Computed values

Q: What does r2SCAN, against HSE06's band edges give for a substitutional silver impurity at the calcium site in calcium-ferrite-type CaGa₂O₄ [Pnma]?
A: The donor energy level below the bottom of the conduction band is 3.56 eV, the acceptor level above the VBM is 1.84 eV and the min(E_T − E_V, E_C − E_T) for the deepest defect level is 1.84 eV.

Q: What does r2SCAN give for the As₂TeSe₂ (401) surface [C2/m]?
A: The surface energy σ is 0.08 J m⁻².

Task: estimate the HSE06 result for iron cobaltite [Imma].
Answer: calculated minimum direct band gap 2.60 eV, density 5.63 g/cm³ and signed distance to the hull of all other phases (positive above) 25 meV per atom

Q: What does r2SCAN give for Ga₈PtHo₂ [P4/mmm]?
A: The V/N is 18.4 A^3/atom.

Q: What does r2SCAN give for the (010) surface of NaCdGeAs2 [P-1]?
A: The surface energy σ is 0.30 J m⁻².

Q: What does r2SCAN give for AgCsTe₃ [C2/c]?
A: The density is 5.24 g/cm³, the signed distance to the hull of all other phases (positive above) is 28 meV per atom and the cohesive energy per atom is 2.56 eV/atom.

Task: estimate the r2SCAN result for AcS [Fm-3m].
Answer: rigidity modulus 37 GPa and modulus of elasticity in tension 97 GPa

Task: estimate the r2SCAN result for ThFeAsN [P4/nmm].
Answer: density 8.63 g/cm³, signed distance to the hull of all other phases (positive above) -95 meV per atom and cohesive energy per atom 5.82 eV/atom

Q: What does HSE06 give for Cu4In3AlSe8 [P1]?
A: The bandgap calculated with spin–orbit coupling (SOC) is 1.04 eV.
When CuIn0.75Al0.25Se2 (alloy, I-42d) is measured, the band gap is 1.2 eV (film, optical transmission).

Q: What does the study of adsorption in HSE06 (starting from r2SCAN's structures) give for the rhombohedral lanthanum ferrite (101̄4) surface?
A: The ΔE_ads(OH) at the HSE06 level is 0.79 eV.

Task: estimate the r2SCAN result for the WYN₂ (021̄) surface [P1̄].
Answer: vacuum work function 2.22 eV

Q: What does r2SCAN+rVV10 give for AlGa₁₀ZnHf₄ [P4mm]?
A: The K_0 is 115 GPa.